DFT results

## YRuO4 (space group P21/c), (001) surface, 3.6 Å film
r2SCAN meta-GGA results
work function φ: 4.86 eV

## Ti2GaN (space group R3m), (11-20) surface, 7.4 Å film
BEEF-vdW results
work function φ: 3.54 eV

## cubic CaGeO₃ perovskite (space group #221)
MACE-MPA-0 (machine-learned potential) results
polycrystalline longitudinal elastic wave velocity v_l: 7.937 km/s
aggregate shear-wave velocity V_S: 4.866 km/s
Debye temperature from elastic wave velocities: 722.0 K
expt.: CaGeO3 (perovskite, Pnma): longitudinal speed of sound = 8.15 km/s (isotropic aggregate value), transverse speed of sound = 4.59 km/s (isotropic aggregate value)

## ZrTiTe4 (space group P2/m), Ga substituting for Ti, 1 in 4
r2SCAN meta-GGA results
near-Fermi-level density of states (DOS, window half-width ≈ 0.4 eV): 0.349 states/eV per atom

## WNi₃ (space group #194)
MS-B86bl results
computed bandgap energy: 0.00 eV

## CaAu₅ (space group #191), Ni-for-Au substitution (8-fold site), 1-in-30 replacement
r2SCAN meta-GGA results
remark: doubtful
ΔE_sub: 0.04 eV

## TiTa₂NbC₄(110) (space group #123), 4.4-Å-thick slab
r2SCAN+SOC results
remark: doubtful: it includes the strain energy of another functional's geometry
γ_surf: 1.85 J/m2

## M'-type LuTaO₄
GGA-PBEsol results
unit-cell parameter a: 5.047 Å
b lattice parameter: 5.379 Å
lattice constant c: 5.221 Å
expt.: a = 5.237, b = 5.424, c = 5.058 Å (M'-type fergusonite, P2/a, ceramic, P2/a setting, powder XRD, on the paper's own axes)

## 2H-NbS2 (space group P63/mmc), Ir substituting for Nb, 1 in 8
rVV10 results
ΔE_sub: 1.78 eV

## HfGe₂(0001) (space group #180), 16.3-Å-thick slab
r2SCAN+SOC results
work function φ: 3.82 eV

## ZrSe3 (space group P21/m), Si substituting for Se (site 2 of 3), 1 in 24
HSE06 hybrid DFT results
remark: doubtful: it includes the strain energy of another functional's geometry
ΔE_sub: 2.27 eV

## elpasolite-type K₂LiFeF₆, neutral native F interstitial, calculated in a cell of 30 atoms
DFT-LDA results
computed energy gap between occupied and unoccupied states: 0.066 eV

## rutile SnO2 (space group P42/mnm), (101) surface, 8.0 Å film
HSEsol results
computed minimum direct band gap: 2.207 eV
expt.: bulk SnO2 (rutile, P42/mnm): band gap = 3.5 eV

## TmCo₂B₂C(100) (space group #139), 6.9-Å-thick slab
PET-OMat-S (machine-learned potential) results
γ_surf: 2.21 J/m2

## Fe₅Sn (space group #164), neutral Sn on the Fe site (next to 12 Fe and 2 Sn), 36-site supercell, μ_Sn at the Sn-rich limit
HSE06 hybrid DFT results
remark: doubtful: it includes the strain energy of another functional's geometry
defect formation energy: 2.18 eV

## InGa4P4Sb (space group Imm2), neutral Ga-on-P antisite (next to 4 Ga), 30-atom cell
HSE06 hybrid DFT results
remark: doubtful: the moment doesn't fit the electron count, so bands are partly filled on this k-mesh
computed largest energy gap near the Fermi level: 0.650 eV
computed energy gap between occupied and unoccupied states: 0.000 eV
total spin magnetic moment of the cell: 1 Bohr magnetons
maximum spin magnetic moment on a single atom: 0.093 Bohr magnetons

## Ba₃Ir₄Ge₁₆ (space group #69), Sr-for-Ba substitution (18-fold site), 1-in-6 replacement
r2SCAN+rVV10 results
near-Fermi-level density of states (DOS, window half-width ≈ 0.4 eV): 0.417 states/eV per atom

## Sn₃Si₄Ge₇ (space group #146), As-for-Ge substitution (site 2 of 3), 1-in-14 replacement
PET-OMat-S (machine-learned potential) results
ΔE_sub: 0.27 eV

## CoNi₂, (0001)-oriented film, around 12 Å thick, {111} surface in the parent cubic setting, substitutional Cu on the outermost Ni sites
PBEsol+SOC results
work function φ: 5.06 eV

## Sr₃ZnPtO₆ (space group #167), Mg-for-Zn substitution, 1-in-4 replacement
Hartree-Fock results
computed largest energy gap near the Fermi level: 13.05 eV
computed energy gap between occupied and unoccupied states: 13.05 eV

## La₅Rh₂Ge (space group #69), Sn-for-Ge substitution, 1-in-4 replacement
GGA-PBEsol results
near-Fermi-level density of states (DOS, window half-width ≈ 0.4 eV): 0.924 states/eV per atom

## VP4 (space group C2/c), (001) surface, 5.4 Å film
PBEsol+DMFT results
highest long-lived on-site d-electron moment in the paramagnetic (PM) phase: 0.850 Bohr magnetons
maximum equal-time d-shell moment: 2.035 Bohr magnetons
ratio of the quasiparticle effective mass to the band mass: 1.823

## ordered Ba₀.₅Sr₀.₅SeO₃ (space group #148), Sb-for-Se substitution, 1-in-8 replacement
r2SCAN+D3(BJ)-ATM results
total spin magnetic moment of the cell: 1 Bohr magnetons

## MgCdZn4O6 (space group C2/m), (100) surface, 6.5 Å film
HLE16 results
computed minimum direct band gap: 2.187 eV